Calculations on ZrVS4 (Pc) with HSE06 yield a maximum atom-resolved spin moment of 1.332 μB.
Calculations on the (100) surface of CaNi2O5 (Pmmn) (7.2 Å film) with vdW-DF2 yield a maximum atom-resolved spin moment of 0.641 μB.
Calculations on the (001) surface of ferberite (FeWO4) (P2/c) (9.8 Å film) with r2SCAN yield a maximum atom-resolved spin moment of 3.532 μB.
With r2SCAN, we obtain for a 2D slab of AuCoF6 (P-1) (1 layer) a maximum atom-resolved spin moment of 3.008 μB.
Calculations on Ba2SrReO6 (R-3) with r2SCAN yield a maximum atom-resolved spin moment of 0.529 μB.
Calculations on ZnMnAsO (P4mm) with HSE12s yield a maximum atom-resolved spin moment of 4.139 μB.
With r2SCAN+rVV10, we obtain for the (001) surface of TlMnCl3 (Pnma) (14.4 Å film) a maximum atom-resolved spin moment of 4.522 μB.
With LDA, we obtain for Ba2V3O9 (P2_1) a maximum atom-resolved spin moment of 0.877 μB.
Experiment gives NiF2 (rutile, P42/mnm) an ordered moment of 2 μB (for Ni). Calculations on NiF2 (Cmmm) with PBEsol+U yield a maximum atom-resolved spin moment of 1.759 μB.
As measured, Ba2MoNiO6 (Fm-3m) has an ordered moment of 2.04 μB (for Ni, neutron powder diffraction). Calculations on double perovskite Ba2MoNiO6 (Fm-3m) with r2SCAN+rVV10 (remark: not the ground state) yield a maximum atom-resolved spin moment of 1.702 μB.
Calculations on Ba2CrNbO6 (Fm-3m) with PBEsol (remark: not the ground state) yield a maximum atom-resolved spin moment of 2.388 μB.
With BEEF-vdW, we obtain for a Ru-on-Ge substitution (Ru_Ge) in cubic In2Ge2O7 (1 in 8) (remark: doubtful: differences from other cells or methods may come from unequal k-meshes, smearings or other settings) a maximum atom-resolved spin moment of 1.497 μB.
Calculations on InGaCrAlO6 (R3) with DD-RSH-CAM yield a maximum atom-resolved spin moment of 2.644 μB.
Calculations on the (110) surface of β-Co2As2O7 (C2/m) (14.9 Å film) with PBEsol yield a maximum atom-resolved spin moment of 2.553 μB.
With PBEsol, we obtain for a vanadium-on-Mn substitution in CsCl-type MnPd (1 in 16) (remark: not the ground state) a maximum atom-resolved spin moment of 3.977 μB.
With HISS, we obtain for the Fe3N2(001) surface (Pnma) (16.5 Å film) a maximum atom-resolved spin moment of 3.453 μB.